r2SCAN gives Ag13Sc13S2O24 (P-1, no. 2) (dopants on mutually distant sites) a pair interaction energy E_int (negative values indicate attraction) of -0.379 eV.

WC gives a (1 1 0) slab of Ni4PtFeMn4 (P4/m, no. 83) (18.8 Å thick) a calculated band-gap energy of 0.0 eV.

HSE06 predicts that a (1 0 1) slab of PtMo4Ta5 (P4/mmm, no. 123) (9.5 Å thick) has a calculated band-gap energy of 0.0 eV.

r2SCAN predicts that a (1 1 0) slab of Al5NiRh2Ru2 (P4mm, no. 99) (4.2 Å thick) has a calculated band-gap energy of 0.0 eV.

AM05 gives a barium substitutional on lutetium in scheelite-type VLuO4 (I41/a, no. 88) (1 of 4 replaced) a M_tot per cell of 0.960 μ_B and a max. atomic spin moment ms of 0.221 μ_B.

PBEsol gives a calcium substitutional on strontium in Nb3Sr2KO9 (P-3m1, no. 164) (1 of 4 replaced) a ΔE_sub of 0.5 eV.

PBEsol gives Sn3SbBi3 (P-1, no. 2) a DOS near EF (about ±0.4 eV) of 0.537 states/eV per atom.

PBEsol gives a (1 1 0) slab of NbZr2HfN4 (P4/mmm, no. 123) (9.0 Å thick) a DOS near EF (about ±0.2 eV) of 0.347 states/eV per atom.

r2SCAN predicts that YAgTeSe (P2/m) has a directionally averaged hole effective mass (harmonic mean) of 0.255 mₑ and an alloy formation enthalpy from the P-3m1 parent compounds YAgSe2 and YAgTe2 of 11.23 meV atom⁻¹.

r2SCAN predicts that a neutral titanium antisite on the molybdenum site (site 2 of 2) in Mo3TiTe8 (Cm, no. 8) (simulation box of 24 atoms) has a DOS near EF (about ±0.4 eV) of 0.433 states/eV per atom.

r2SCAN gives a (0 0 1) slab of AlTa2 (I41/amd, no. 141) (6.5 Å thick) a work function Φ of 4.6 eV.

r²SCAN+rVV10+SOC gives a scandium substitutional on tantalum (site 1 of 3) in Nb5Ta3C4 (P3m1, no. 156) (1 of 12 replaced) a DOS near EF (about ±0.4 eV) of 0.374 states/eV per atom.

r2SCAN gives a (1 0 0) slab of Rb5H3Cl2 (C2/m, no. 12) (12.5 Å thick) a conduction band minimum below the vacuum level of 0.8 eV.

r²SCAN+rVV10 predicts that a zinc substitutional on germanium in alpha-quartz GeO2 (P3121, no. 152) (1 of 9 replaced) has a M_tot per cell of 2 μ_B and a max. atomic spin moment ms of 0.479 μ_B.

HSE06 gives a (1 1 0) slab of AlCuGe (F-43m, no. 216) (4.1 Å thick) (remark: doubtful: it includes the strain energy of another functional's geometry) a surface energy γ of 0.9 J/m².

r2SCAN gives a scandium substitutional on yttrium in PdYBa2O6 (Fm-3m, no. 225) (1 of 4 replaced) a cell parameter a of 8.300 Å, a mean dopant-site bond length (CN = 6) of 2.123 Å and a per-atom volume change ΔV/V0 of -1.680 %.

PBEsol gives a neutral yttrium vacancy defect (site 2 of 3) in LuY3La2O9 (P3m1, no. 156) (simulation box of 45 atoms) a M_tot per cell of 3 μ_B and a max. atomic spin moment ms of 0.274 μ_B.

r2SCAN gives a carbon substitutional on nitrogen (next to 3 Mo and 3 V) in Mo2VTiN4 (P-6m2, no. 187) (1 of 16 replaced) a cell parameter a of 2.826 Å, a unit cell dimension c of 11.05 Å, a mean dopant-site bond length (CN = 6) of 2.111 Å and a per-atom volume change ΔV/V0 of 0.563 %.

r2SCAN gives a titanium substitutional on barium in RuLaBa2O6 (R-3, no. 148) (1 of 8 replaced) (remark: not the ground state) a mean dopant-site bond length (CN = 9) of 2.476 Å and a per-atom volume change ΔV/V0 of -2.376 %.

HSE06 gives the (11-20) surface of MgPbSSe (P-6m2) (6.0 Å film) a surface energy γ of 0.5 J/m².

r²SCAN+rVV10 predicts that the (110) surface of MgYNiCu (F-43m) (4.6 Å film) has a calculated band-gap energy of 0.0 eV.

HSE06 gives a neutral cadmium antisite on the tellurium site (next to 2 Cd and 4 Mg) in CdMgTe2 (C2/m, no. 12) (48-atom host supercell, chemical potentials taken from the elemental phases) (remark: doubtful: it includes the strain energy of another functional's geometry) a formation energy of 1.6 eV.

HSE03 predicts that Cu2Hf (P6/mmm, no. 191) has a DOS near EF (about ±0.2 eV) of 0.366 states/eV per atom and a Fermi-surface average of vF of 5.308 10⁵ m/s.

SOGGA predicts that Rb substituting for Ba (site 2 of 2) in 9R-BaRuO3 (R-3m) (1 in 6) (remark: doubtful: it includes the strain energy of another functional's geometry) has a ΔE_sub of 2.9 eV.

HISS gives a (0 1 0) slab of NiMnSc2O6 (P21/c, no. 14) (8.0 Å thick) (remark: not the ground state) a calculated band-gap energy of 3.1 eV.

r2SCAN gives a (1 1 0) slab of CuPd2Ta (P4/mmm, no. 123) (10.0 Å thick) a work function Φ of 4.5 eV.

HSE06 gives a (110)-oriented film of Pt4Rh (~9 Å thick ({210} of the parent cubic lattice)) a work function Φ of 5.4 eV.

r2SCAN gives ZnNiLa (P-62m, no. 189) a calculated density of 7.390 g/cm3, a mean distance to the closest neighbouring atom of 2.743 Å, a cell parameter a of 7.240 Å, a unit cell dimension c of 3.906 Å and an avg. distance from Ni to its 6 NNs of 2.783 Å. In experiments on ZnNiLa (P-62m), a = 7.285, c = 3.938 Å (single crystal, single-crystal diffraction).

HSE06 gives a copper substitutional on silver in Ag3NaS2 (Fd-3m, no. 227) (1 of 12 replaced) a cell parameter a of 12.47 Å, a mean dopant-site bond length (CN = 2) of 2.194 Å and a per-atom volume change ΔV/V0 of -1.059 %.

LDA predicts that a (1 1 0) slab of BeMgSe2 (I-42d, no. 122) (10.0 Å thick) has a calculated band-gap energy of 2.8 eV.

HSE12s predicts that Nb7TaN8 (P-6m2, no. 187) has a V/N of 10 Å3/atom.

r2SCAN predicts that an arsenic substitutional on sulfur (site 2 of 3) in AlNaP2S6 (Fdd2, no. 43) (1 of 24 replaced) has a M_tot per cell of 1 μ_B and a max. atomic spin moment ms of 0.359 μ_B.